Simulation summary

Compound, Space group, Case, Theory, Remark, Atomic volume [Å3/atom], measured
Co, Fm-3m, -, SCAN, -, 11, volume 11.13 Å³/atom (diffraction)
PbGeMo2Te6, No. 146, +1% biaxial strain in the (0001) plane, rev-vdW-DF2, -, 30, -
Ca3AsBi, Pm-3m, -, PET-OMAD-S (machine-learned potential), -, 33, -
Y5GaN6, No. 187, -, DFT-r2SCAN, -, 16, -
MnHfO2Br2, No. 25, +1.2% uniaxial strain along [010], rev-vdW-DF2, -, 20, -
GeBi2Se2Te2, R3m, -, DFT (LDA), -, 28, -
CuZn2Te3, No. 156, at 2 GPa, SevenNet-l3i5 (machine-learned potential), -, 27, -
ordered Sn0.25Ge0.75O2, No. 71, -, DFT-PBEsol, -, 10, -
MgO, No. 223, -, DFT-r2SCAN, -, 14, "MgO (Fm-3m): volume 9.35 Å³/atom (300 K, diffraction)"
ordered Mg0.375Cd0.25Zn0.375O, No. 156, +1.5% uniaxial strain along [1-100], MACE-MPA-0 (machine-learned potential), -, 13, -
ZrNb2MoN4, P-3m1, -2% biaxial strain in the (11-20) plane, PET-OMAD-S (machine-learned potential), -, 11, -
ScInO3, R3c, +2% biaxial strain in the (0001) plane, PET-OMAD-S (machine-learned potential), -, 12, -
SiSn, R3m, -, PET-MAD-S 1.6 (machine-learned potential), -, 27, -
ordered Ta0.5Nb0.5HfC2, No. 47, -, DFT-PBEsol, -, 12, -
PbAl2ZrO6, R32, -, DFT-PBE, -, 11, -
Be3PbS2Se2, No. 160, -, DFT-PBEsol, -, 19, -
ordered Zr0.5Ti0.5N, No. 123, -, DFT-r2SCAN, -, 11, -
MoSi3C4, No. 8, -, DFT-PBE, -, 11, -
Al4NPSb2, No. 160, at 1 GPa, DFT-PBEsol, -, 21, -
TaVS5, No. 25, -, DFT-PBEsol, doubtful: it relaxed to a cell whose proportions differ from the given one's by over 8%, 26, -
AlB7N6P2, No. 6, at 1 GPa, GFN1-xTB (tight binding), -, 11, -
AgNiCu2, P4mm, -, DFT-PBEsol, -, 12, -
GeBi3GaTe7, No. 156, -, rVV10, -, 33, -
Al, -, -, vdW-DF-cx, -, 16, volume 16.41 Å³/atom (diffraction)
ordered Ge0.5Si0.5AlO3, No. 187, at 3 GPa, PET-OMat-S (machine-learned potential), -, 11, -
TiAl4, No. 166, -, DFT-PBE, -, 17, -
Y2Ge2O5, P-3m1, -, DFT (LDA), -, 14, -
ZrRh, Pm-3m, -, DFT (LDA), -, 17, volume 17.89 Å³/atom (diffraction)
BaSi2, No. 191, -, DFT-r2SCAN, -, 25, volume 26.87 Å³/atom (diffraction)
ordered AlP0.4As0.4Sb0.2, No. 44, -, DFT-PBEsol, -, 23, -
CdZn2S3, No. 156, -, DFT-PBEsol, -, 21, -
Ag2Cu2Al, R3m, -, DFT-PBEsol, -, 14, -